Within DFT (PBE), UOs2Si2 [No. 139] is found to have a computed electronic band gap of 0.00 eV.

Within DFT (r2SCAN), KTh2AsSe3 [No. 9] is found to have a ΔHf of -1.74 eV per atom.

Within r²SCANh, ZnB2Se4 [No. 82] is found to have a ΔHf of -0.36 eV per atom.

Within DFT (r2SCAN), ZnAl2Se4 [I-4] is found to have an ε∞ (r2SCAN) of 5.64.

LaNi4Ga [Cmmm] was studied in r²SCAN+rVV10, where its ΔHf equals -0.41 eV per atom.

Within r²SCAN+U, Cs3FeO(PO4) [No. 9] is found to have a ΔHf of -2.10 eV per atom.

BaTi2As2O [No. 123] was studied in DFT (r2SCAN), where its largest atomic magnetic moment equals 0.51 Bohr magnetons, its saturation magnetisation μ_0M_s equals 0.00 T, its magnitude of the spin polarization at the Fermi level equals 0.0 % and its magnetic energy difference ΔE = E_other − EFM (lowest-energy other order) equals -42 meV per magnetic atom.

Within diffusion Monte Carlo on cohesion (with LDA's fixed nodes, against r²SCAN), CaCdF4 [P4/mmm] is found to have a DMC correction to E_coh of 0.01 eV per atom.

NaHgAs [No. 194] was studied in DFT (PBE), where its computed electronic band gap equals 0.00 eV.

half-Heusler LiGaSn was studied in DFT (r2SCAN), where its calculated density equals 5.12 g/cm^3, its energy of cohesion equals 2.87 eV per atom and its total density of states (TDOS) at EF equals 0.025 per eV per atom.

CsAuBr3 perovskite [I4/mmm] was studied in PBE0, where its computed electronic band gap equals 2.21 eV. Experimentally, it has a band gap of 1.6 eV.

NaAuSe [No. 63] was studied in DFT (r2SCAN), where its V/N equals 25.2 Å³ per atom.

Within r²SCAN+rVV10, Ba5Po3F4 [No. 123] is found to have a net spin moment of 0.00 μB/atom.

Tl2NiCoCl6 [No. 11] was studied in r²SCAN+U+rVV10, where its V/N equals 23.2 Å³ per atom.

Within r²SCAN+U, Na2Mn2As2O7(AsO4) [No. 5] (remark: the magnetic order is undecided) is found to have a largest atomic magnetic moment of 3.84 Bohr magnetons, a saturation magnetisation μ_0M_s of 0.42 T, a magnitude of the spin polarization at the Fermi level of 100 % and a magnetic energy difference ΔE = E_other − EFM (lowest-energy other order) of 3 meV per magnetic atom.

Within DFT (r2SCAN), LiAgIn2Te4 [I-4] is found to have a V/N of 33.7 Å³ per atom.

B2O3 [No. 5] was studied in DFT (PBE), where its calculated density equals 0.81 g/cm^3 and its energy of cohesion equals 6.75 eV per atom. As measured, B2O3 (amorphous) has a density of 1.81 g/cm³ (298 K). As measured, B2O3 (phase not stated) has a cohesive energy of 6.4943 eV per atom (single crystal, 0 K).

MnP2O7 [P21] was studied in DFT (r2SCAN), where its calculated density equals 3.20 g/cm^3, its energy relative to the most stable decomposition products equals 9 meV atom⁻¹ and its energy of cohesion equals 5.20 eV per atom.

NiGeSe [No. 29] was studied in DFT (PBE), where its calculated density equals 7.00 g/cm^3, its energy relative to the most stable decomposition products equals -1 meV atom⁻¹, its energy of cohesion equals 4.00 eV per atom and its total density of states (TDOS) at EF equals 0.13 per eV per atom.

Li2ZrTeO6 [No. 146] was studied in DFT (r2SCAN), where its V/N equals 10.7 Å³ per atom. As measured, Li2ZrTeO6 (R3) has a volume of 10.69 Å³/atom (diffraction).

CsAs3F10 [No. 11] was studied in DFT (r2SCAN), where its net spin moment equals 0.00 μB/atom.

Bi2S11 [Pmn21] was studied in DFT (r2SCAN), where its ΔHf equals -0.11 eV per atom.

LiCuSe [No. 129] was studied in DFT (r2SCAN), where its calculated density equals 4.99 g/cm^3 and its energy of cohesion equals 3.38 eV per atom.

CuBS2 [No. 122] was studied in DFT (PBE), where its net spin moment equals 0.00 μB/atom.

Within DFT (r2SCAN), BaMo3S3 [No. 176] is found to have a V/N of 20.7 Å³ per atom.

Within DFT (r2SCAN), Gd2Tl [P63/mmc] is found to have a V/N of 29.1 Å³ per atom. Measurements on it find a volume of 28.34 Å³/atom (diffraction).

RbSnCl3 [No. 160] was studied in DFT (r2SCAN), where its ΔHf equals -1.57 eV per atom.

CsNb3S6 [P-62m] was studied in DFT (r2SCAN), where its V/N equals 26.3 Å³ per atom.

Bi2AlS2Cl5 [No. 2] was studied in DFT (PBE), where its net spin moment equals 0.00 μB/atom.

Na2O2 [No. 194] was studied in DFT (r2SCAN), where its ΔHf equals -1.18 eV per atom. In experiments on Na2O2 (P-62m), the formation enthalpy is -510.9 kJ/mol, or -1.324 eV/atom (298 K).

Within r²SCAN+U, Li2CrV3O8 [C2/m] is found to have a calculated density of 4.07 g/cm^3 and an energy relative to the most stable decomposition products of 21 meV atom⁻¹.

Within DFT (r2SCAN), ScHfSi2 [No. 38] is found to have a calculated density of 6.68 g/cm^3, an energy relative to the most stable decomposition products of 16 meV atom⁻¹, an energy of cohesion of 5.78 eV per atom and a total density of states (TDOS) at EF of 0.37 per eV per atom.